Calculated properties

pseudowollastonite-type strontium metasilicate, uniaxial strain ε = +1.2% along [010] by r²SCAN => lattice constant a 12.33 angstrom, unit cell dimension b 7.244 angstrom, c-axis length 10.87 angstrom, crystal density 3.615 g cm⁻³, average nearest-neighbor distance ⟨d_NN⟩ 1.786 angstrom, shortest Sr nearest-neighbour distance 2.464 angstrom; vs experiment: SrSiO3 (C2/c): a = 12.305, b = 7.129, c = 10.861 Å (single crystal, single-crystal diffraction, on the paper's own axes); unstrained SrSiO3 (monoclinic, C2/c): density = 3.65 g/cm³
cubic Rb2AgRhCl6 (space group Fm-3m) by HSE06 => lattice constant a 10.12 angstrom, crystal density 3.805 g cm⁻³, average nearest-neighbor distance ⟨d_NN⟩ 2.634 angstrom
rhombohedral Pb3Si13 (space group R3m), at 4 GPa by r²SCAN => lattice constant a 3.953 angstrom, c-axis length 78.46 angstrom, crystal density 4.628 g cm⁻³, average nearest-neighbor distance ⟨d_NN⟩ 2.368 angstrom, shortest Si nearest-neighbour distance 2.300 angstrom, largest Si–ligand distance in the first coordination shell 2.612 angstrom
tetragonal NbPt5Zn2 (space group I4/mmm), (001) in-plane biaxial strain of -3% by r²SCAN => lattice constant a 3.847 angstrom, c-axis length 15.82 angstrom, crystal density 17.01 g cm⁻³, average nearest-neighbor distance ⟨d_NN⟩ 2.683 angstrom, shortest Zn nearest-neighbour distance 2.670 angstrom, largest Zn–ligand distance in the first coordination shell 2.769 angstrom
trigonal CrRu2MoN4 (space group P-3m1) by r²SCAN => lattice constant a 2.831 angstrom, c-axis length 11.06 angstrom, crystal density 8.786 g cm⁻³, average nearest-neighbor distance ⟨d_NN⟩ 2.083 angstrom
Bi4S2TeSeCl4 (space group Cm) by HSE06+D3 => lattice constant a 26.18 angstrom, unit cell dimension b 4.098 angstrom, c-axis length 7.094 angstrom, crystal density 5.660 g cm⁻³, average nearest-neighbor distance ⟨d_NN⟩ 2.824 angstrom, cell angle beta (conventional cell) 105.7 degrees
monoclinic C6Br6 (space group P2_1/c), (100) in-plane biaxial strain of -0.75% by HSE06+D3 => lattice constant a 8.655 angstrom, unit cell dimension b 4.135 angstrom, c-axis length 17.16 angstrom, crystal density 3.336 g cm⁻³, average nearest-neighbor distance ⟨d_NN⟩ 1.634 angstrom, shortest C nearest-neighbour distance 1.397 angstrom
cinnabar (mercury sulfide) by r²SCAN+D3(BJ) (remark: doubtful) => lattice constant a 4.184 angstrom; vs experiment: a = 4.142, c = 9.489 Å (α (cinnabar))
BaCr2O5 (space group Pmmn), +3% uniaxial strain along [001] by HSE06 => lattice constant a 3.935 angstrom, unit cell dimension b 10.13 angstrom, c-axis length 5.793 angstrom, crystal density 4.621 g cm⁻³, average nearest-neighbor distance ⟨d_NN⟩ 1.852 angstrom, shortest O nearest-neighbour distance 1.664 angstrom
K2NiF4-type calcium orthogermanate (space group I4/mmm), uniaxial strain ε = +1.5% along [110] by HSE06 => lattice constant a 3.759 angstrom, c-axis length 11.67 angstrom, crystal density 4.368 g cm⁻³, average nearest-neighbor distance ⟨d_NN⟩ 1.988 angstrom, shortest Ca nearest-neighbour distance 2.262 angstrom, largest Ca–ligand distance in the first coordination shell 2.686 angstrom; vs experiment: unstrained Ca2GeO4 (K2NiF4 type, I4/mmm): a = 3.7, c = 11.88 Å (298 K, X-ray powder diffraction), density = 4.42 g/cm³ (298 K, X-ray density, X-ray powder diffraction)
trigonal SrCa3Cu4 (space group P3m1), uniaxial strain ε = -2% along [1-100] by r²SCAN => lattice constant a 4.135 angstrom, c-axis length 14.59 angstrom, crystal density 3.504 g cm⁻³, average nearest-neighbor distance ⟨d_NN⟩ 2.710 angstrom, shortest Sr nearest-neighbour distance 3.147 angstrom, largest Sr–ligand distance in the first coordination shell 3.201 angstrom
monoclinic La2TaNbO8 (space group C2), (100) in-plane biaxial strain of +0.8% by HSE06 => lattice constant a 7.294 angstrom, unit cell dimension b 11.57 angstrom, c-axis length 5.202 angstrom, crystal density 6.771 g cm⁻³, average nearest-neighbor distance ⟨d_NN⟩ 1.971 angstrom, shortest O nearest-neighbour distance 1.838 angstrom
TaWMoS6 (space group Cm), -1% biaxial strain in the (001) plane by r²SCAN+D3(BJ) => lattice constant a 12.11 angstrom, unit cell dimension b 3.199 angstrom, c-axis length 9.599 angstrom, crystal density 6.721 g cm⁻³, average nearest-neighbor distance ⟨d_NN⟩ 2.410 angstrom, shortest Ta nearest-neighbour distance 2.430 angstrom
tetragonal Cs2HfBr5I (space group I4mm), (110) in-plane biaxial strain of +2% by HSE06 => lattice constant a 7.997 angstrom, c-axis length 11.51 angstrom, crystal density 4.382 g cm⁻³, average nearest-neighbor distance ⟨d_NN⟩ 2.943 angstrom, shortest Cs nearest-neighbour distance 3.998 angstrom, largest Cs–ligand distance in the first coordination shell 4.086 angstrom
Ru5RhPt2 (space group P3m1) by PBEsol => lattice constant a 2.707 angstrom, c-axis length 17.40 angstrom, crystal density 15.02 g cm⁻³, average nearest-neighbor distance ⟨d_NN⟩ 2.623 angstrom
Hg2SO4 (space group P2/c), +1.2% biaxial strain in the (001) plane by r²SCAN+D3(BJ) => lattice constant a 6.411 angstrom, unit cell dimension b 4.446 angstrom, c-axis length 8.234 angstrom, crystal density 7.039 g cm⁻³, average nearest-neighbor distance ⟨d_NN⟩ 1.693 angstrom, shortest Hg nearest-neighbour distance 2.230 angstrom; vs experiment: Hg2SO4 (P2/c): a = 6.28, b = 4.427, c = 8.367 Å (X-ray diffraction, on the paper's own axes)